{"compound": "alpha-magnesium sulfate", "system": "pressurized to 2.5 GPa", "observed": "MgSO4 (Cmcm) at ambient pressure: volume 11.03 Å³/atom (300 K, diffraction)", "method": "r2SCAN meta-GGA", "volume [Å3/atom]": 10.6}
{"compound": "Ag₃NbS₂SeTe", "space_group": "Cm, no. 8", "method": "vdW-DF3-opt1", "volume [Å3/atom]": 27.7}
{"compound": "Ba₂IrO₄", "space_group": "I4/mmm, no. 139", "system": "-1% [110] uniaxial strain", "method": "DFT (PBEsol)", "volume [Å3/atom]": 14.9}
{"compound": "Ba₃O₉PbSn₂", "space_group": "P-3m1, no. 164", "method": "r2SCAN meta-GGA", "volume [Å3/atom]": 14.6}
{"compound": "As₃Be₂PSi₂", "space_group": "C2, no. 5", "method": "PET-OMat-S (machine-learned potential)", "volume [Å3/atom]": 18.7}
{"compound": "CaPtGaAl2", "space_group": "I4mm", "method": "WC", "volume [Å3/atom]": 19.2}
{"compound": "ordered Hf₀.₅Ti₀.₅Au", "space_group": "P4mm, no. 99", "system": "pressurized to 7.5 GPa", "method": "r2SCAN+SOC", "volume [Å3/atom]": 17.2}
{"compound": "ordered Ba₀.₂₅Ca₀.₇₅Se", "space_group": "P6₃/mmc, no. 194", "method": "r2SCAN meta-GGA", "volume [Å3/atom]": 28.4}